First-principles data

As measured, unstrained PbO2 (P42/mnm) has a volume of 13.88 Å³/atom (diffraction).
Task: estimate the LDA result for lead dioxide (PbO2) (I41/amd) (under biaxial strain of -1.5% in the (100) plane).
Answer: mean atomic volume 14.8 Å³ per atom

In the lab, unstrained VNi3 (I4/mmm) shows a volume of 11.14 Å³/atom (diffraction).
Task: estimate the HSEsol result for D022 VNi3 (I4/mmm) (under biaxial strain of +1.5% in the (001) plane).
Answer: mean atomic volume 10.6 Å³ per atom

Q: What does r2SCAN give for Al5As4Sb (I-4) (-0.8% uniaxial strain parallel to [001])?
A: The mean atomic volume is 24.0 Å³ per atom.

Task: estimate the WC result for CdTiN2 (R-3m).
Answer: hole conductivity effective mass (directional harmonic mean) 0.359 m_e

Q: What does r2SCAN+D3(BJ) give for HfZrSn2Se8 (P-1)?
A: The crystallographic density Dx is 6.043 g/cc, the mean nearest-neighbour distance is 2.682 Å, the unit-cell parameter a is 7.225 Å, the length of lattice vector b is 7.360 Å, the unit-cell edge length c is 7.571 Å and the mean nearest-neighbour (NN) distance of zirconium for a coordination number of 6 is 2.704 Å.

Task: estimate the LDA result for KRbCa2AsSb (P4mm) (remark: without LO-TO splitting).
Answer: ω_max(Γ) 221 cm-1

Task: estimate the HSE06 result for CaCoOS (Cmc21).
Answer: computed bandgap 3.24 eV

Q: What does PBEsol give for In4GaN5 (Imm2) (remark: without LO-TO splitting)?
A: The ω_max(Γ) is 617 cm-1.